First-principles data

Lu2O2S (P-3m1); G0W0 from r²SCAN; quasi-particle gap from single-shot GW 4.77 eV; vs measured: band gap = 4.48 eV (powder, diffuse reflectance)
monoclinic Ca2P2Se6 (P2_1/c, #14); G0W0 from r²SCAN; quasi-particle gap from single-shot GW 3.65 eV